DFT results

formula & space group & case & theory & result & experiment \\
\hline
SnPtS₂Se₂ & P3m1, trigonal & - & rev-vdW-DF2 & cell length a 3.710 Å; c-axis lattice parameter 11.35 Å; density 6.574 g/cc; mean distance to the closest neighbouring atom 2.551 Å & - \\
InGaTe2 & P3m1 & - & rev-vdW-DF2 & cell length a 4.228 Å; c-axis lattice parameter 25.81 Å; density 5.483 g/cc; mean distance to the closest neighbouring atom 2.709 Å; shortest distance between gallium and a neighbouring atom 2.460 Å & - \\
ordered Si₀.₅Ge₂.₅N₄ & Pm, monoclinic & (010) in-plane biaxial strain of +1.5% & DFT (r2SCAN) & cell length a 8.088 Å; lattice parameter b 3.033 Å; c-axis lattice parameter 8.104 Å; density 4.849 g/cc; mean distance to the closest neighbouring atom 1.816 Å; shortest Si–X distance (X in the first shell) 1.754 Å & - \\
TlAlF4 & I4/mcm & +1.5% biaxial strain in the (110) plane & DFT-PBEsol & cell length a 5.128 Å; c-axis lattice parameter 12.91 Å; density 6.012 g/cc; mean distance to the closest neighbouring atom 1.994 Å; shortest F–X distance (X in the first shell) 1.792 Å; longest F–neighbour distance in the first coordination sphere 1.853 Å & unstrained TlAlF4 (I4/mcm): a = 5.142, c = 12.807 Å (diffraction); unstrained TlAlF4 (tetragonal, P4/mmm): density 6.09 g/cm³ \\
Ru₃Co₆Cu₅ & P3m1, trigonal & uniaxially strained by -0.5% along [0001] & DFT-PBEsol & cell length a 2.558 Å; c-axis lattice parameter 28.34 Å; density 10.07 g/cc; mean distance to the closest neighbouring atom 2.472 Å; shortest Co–X distance (X in the first shell) 2.398 Å; longest Co–neighbour distance in the first coordination sphere 2.558 Å & - \\
CaFe₄B₄ & P4₂/n, tetragonal & - & DFT-PBE & cell length a 6.949 Å; c-axis lattice parameter 3.841 Å & - \\
ordered In₀.₃₇₅Ga₀.₆₂₅N & Pm, monoclinic & (001) in-plane biaxial strain of +1% & DFT-PBEsol & cell length a 5.432 Å; lattice parameter b 6.679 Å; c-axis lattice parameter 5.710 Å; density 6.453 g/cc; mean distance to the closest neighbouring atom 1.988 Å; shortest In–X distance (X in the first shell) 2.116 Å & - \\
PtCuAl₄ & Cmmm, orthorhombic & at 12 GPa & DFT (r2SCAN) & cell length a 5.605 Å; lattice parameter b 8.123 Å; c-axis lattice parameter 4.053 Å; density 6.598 g/cc; mean distance to the closest neighbouring atom 2.449 Å; shortest Pt–X distance (X in the first shell) 2.467 Å & - \\
Mo₇CrN₈ & Pmm2, orthorhombic & (001) in-plane biaxial strain of +1.2% & DFT-PBEsol & cell length a 2.845 Å; lattice parameter b 11.34 Å; c-axis lattice parameter 4.831 Å; density 8.902 g/cc; mean distance to the closest neighbouring atom 2.122 Å; shortest Mo–X distance (X in the first shell) 2.107 Å & - \\
CuAu-type NiPt & - & spins antiparallel between neighbouring (001) planes & DFT-PBEsol & cell length a 2.686 Å; c-axis lattice parameter 3.531 Å; density 16.55 g/cc; mean distance to the closest neighbouring atom 2.593 Å & - \\
WReS₄ & Cm, monoclinic & (100) in-plane biaxial strain of +3% & r2SCAN+D3(BJ) & cell length a 12.18 Å; lattice parameter b 3.258 Å; c-axis lattice parameter 5.666 Å; density 7.457 g/cc; mean distance to the closest neighbouring atom 2.393 Å; shortest W–X distance (X in the first shell) 2.405 Å & - \\
Mg₃CdZn₂O₆ & P3m1, trigonal & (0001) in-plane biaxial strain of +2% & DFT-PBE & cell length a 3.410 Å; c-axis lattice parameter 15.77 Å; density 4.309 g/cc; mean distance to the closest neighbouring atom 2.017 Å; shortest Cd–X distance (X in the first shell) 2.166 Å; longest Cd–neighbour distance in the first coordination sphere 2.282 Å & - \\
BaReO₃ & Pm-3m, cubic & (111) in-plane biaxial strain of +1% & DFT-PBE & cell length a 4.062 Å; density 9.206 g/cc; mean distance to the closest neighbouring atom 2.196 Å; shortest Re–X distance (X in the first shell) 2.031 Å; longest Re–neighbour distance in the first coordination sphere 2.031 Å; strain component in the direction normal to (111) -0.892 % & - \\
AlVO₄ & Cmmm, orthorhombic & - & DFT-PBE & cell length a 6.229 Å; lattice parameter b 6.503 Å; c-axis lattice parameter 2.828 Å; density 4.115 g/cc; mean distance to the closest neighbouring atom 1.881 Å & - \\
SrCr₂Ga₂ & F222, orthorhombic & - & DFT-PBE & cell length a 6.157 Å; lattice parameter b 10.77 Å; c-axis lattice parameter 13.66 Å & - \\
Ta₃VO₁₀ & Amm2, orthorhombic & - & DFT-PBEsol & cell length a 7.010 Å; lattice parameter b 7.033 Å; c-axis lattice parameter 9.287 Å; density 5.467 g/cc; longest O–neighbour distance in the first coordination sphere 1.987 Å & - \\